Calculated properties

Formula  Symmetry  Case  Functional  Remark  top zone-centre optical mode [1/cm]  experiment
Si1 W1  P4/nmm, no. 129  -  PBEsol  without LO-TO splitting  385  -
CsCl-type TlY  -  -  PBEsol  without LO-TO splitting  102  -
Ag1 Cd1 Cu1 Se4 Si1  I$\bar{4}$, no. 82  [110] axis strained by +3.6%, remaining dimensions unchanged  HSE06  without LO-TO splitting  400  -
NiAs-type baria  P6$_3$/mmc, no. 194  -  rigid-ion Morse (force field)  without LO-TO splitting  464  BaO (Fm-3m): highest zone-centre phonon = 146 cm⁻¹ (infrared TO mode)